Calculated properties

r²SCAN gives the BaAs2P(001) surface in C2/m, no. 12 (t_film = 9.0 Å) a theoretical direct band gap of 0.151 eV. r²SCAN predicts that MgCuP (magnesium copper phosphide) in P6_3mc, no. 186 has a theoretical direct band gap of 0.914 eV. optPBE-vdW gives SrTe in P63/mmc a theoretical direct band gap of 2.126 eV. Measurements on SrTe (Fm-3m) find a smallest direct gap of 3.6 eV (optical spectroscopy). r2SCAN+rVV10 predicts that the RaAs2O6(10-11) surface in P-31m, no. 162 (t_film = 3.5 Å) has a theoretical direct band gap of 4.465 eV. WC gives the (010) surface of KNaTl2O2 (potassium sodium thallium oxide) in Cm, no. 8 (t_film = 7.1 Å) a theoretical direct band gap of 1.682 eV. HSE06 predicts that the δ-phase Y4Zr3O12(0001) surface (t_film = 8.8 Å) has a theoretical direct band gap of 6.159 eV. HISS+SOC gives Sr2PdO4 (strontium palladium oxide) in Pbam, no. 55 a theoretical direct band gap of 3.341 eV and an orientationally averaged effective hole mass (harmonic average) of 1.661 m_0. rVV10 predicts that AgCrO3F in C2/m, no. 12 has a theoretical direct band gap of 1.460 eV. HISS predicts that CuBiS2 (copper bismuth sulfide) in Fdd2, no. 43 has a theoretical direct band gap of 1.305 eV. In experiments on CuBiS2 (Pnma), the band gap is 1.65 eV (approximate value). r²SCAN predicts that RbKCdO2 (rubidium potassium cadmium oxide) in I4mm, no. 107 has a theoretical direct band gap of 1.994 eV. r²SCAN predicts that the (010) surface of Cs2Se (cesium selenide) in Fdd2, no. 43 (t_film = 19.2 Å) has a theoretical direct band gap of 2.267 eV. HSE06 predicts that the SiSn(100) surface in C2, no. 5 (H-terminated 3.8 Å slab) has a theoretical direct band gap of 4.142 eV. HSE06 predicts that AgCd2GaSe4 (silver cadmium gallium selenide) in I-42m, no. 121 has a theoretical direct band gap of 1.396 eV. Experimentally, AgCd2GaSe4 (Pmn21) has a band gap of 1.7 eV (293 K, optical absorption edge). HSE06 gives the (0001) surface of YBiO3 (yttrium bismuth oxide) in R-3, no. 148 (t_film = 9.8 Å) a theoretical direct band gap of 3.855 eV. Experiment gives YBiO3 (defective fluorite-type cubic, Fm-3m) a smallest direct gap of 3.6 eV (film, spectroscopic ellipsometry and optical transmission). PBEsol predicts that intermetallic TiRhCuSn in F-43m, no. 216 (remark: doubtful: the gap is so narrow that the bands may be crossed or inverted) has a theoretical direct band gap of 1.023 eV. HSE12 predicts that the (101) surface of Zn2SiO4 in I-42m (4.0 Å film) has a theoretical direct band gap of 5.172 eV. In the lab, bulk Zn2SiO4 (willemite, R-3) shows a band gap of 5.4 eV. revTPSS predicts that the Ge2STe(11-20) surface in R3m, no. 160 (t_film = 6.0 Å) has a theoretical direct band gap of 0.666 eV. mBEEF predicts that the Ba2HgO2Br2(010) surface in C2/m, no. 12 (t_film = 8.5 Å) has a theoretical direct band gap of 3.696 eV. TPSS gives a sheet of Sb4S3Te3 in P2/m (1 layer) (remark: doubtful: the gap is so narrow that the bands may be crossed or inverted) a theoretical direct band gap of 0.270 eV. HSE06+D3 gives a two-dimensional (2D) nanosheet of In2TeSe in Cm, no. 8 (2 layers thick) a theoretical direct band gap of 2.047 eV and an orientationally averaged effective hole mass (harmonic average) of 1.909 m_0. LDA predicts that the (110) surface of Ca2CdAs2 (calcium cadmium arsenide) in Cmc2_1, no. 36 (t_film = 12.4 Å) has a theoretical direct band gap of 0.675 eV. As measured, bulk Ca2CdAs2 (Cmc21) has a band gap of 1.0 eV (UV/vis absorption). r2SCAN+D3(BJ)-ATM predicts that BeCd2O3 in Cmc21 has a theoretical direct band gap of 1.457 eV. vdW-DF-cx predicts that Sr5N2Se2 in C2/m, no. 12 has a theoretical direct band gap of 0.883 eV. HSE03 gives CsVCl6 in C2/m a theoretical direct band gap of 1.834 eV. HISS gives the Cd3HgSeTe3(010) surface in Cm, no. 8 (t_film = 6.8 Å) a theoretical direct band gap of 2.225 eV. HSE06 predicts that MoNCl3 in P-1, no. 2 has a theoretical direct band gap of 2.712 eV. LDA gives Mg2Ga2S5 (magnesium gallium sulfide) in P-3m1, no. 164 a theoretical direct band gap of 1.214 eV. N12 predicts that the La5P4As(100) surface in Immm, no. 71 (t_film = 8.5 Å) has a theoretical direct band gap of 0.428 eV. HISS predicts that the (11-20) surface of NaYTl2Cl6 (sodium yttrium thallium chloride) in R-3, no. 148 (t_film = 11.3 Å) has a theoretical direct band gap of 5.181 eV. r²SCAN gives a thin (010)-oriented layer of Li2PbO3 (lithium lead oxide) (with a thickness of about 14 Å) a theoretical direct band gap of 1.653 eV. HSE06 predicts that the beta-NaGaO2(010) surface (t_film = 10.8 Å) has a theoretical direct band gap of 4.034 eV. r²SCAN predicts that the Li4OBr2(100) surface in I4/mmm, no. 139 (t_film = 9.7 Å) has a theoretical direct band gap of 4.598 eV.